DFT results

When SiO2 (P3221) is measured, the volume is 12.55 Å³/atom (diffraction). beta-cristobalite SiO2 in I-42d, no. 122 was studied in PBEsol, where its cell volume per atom equals 15 Å^3/atom.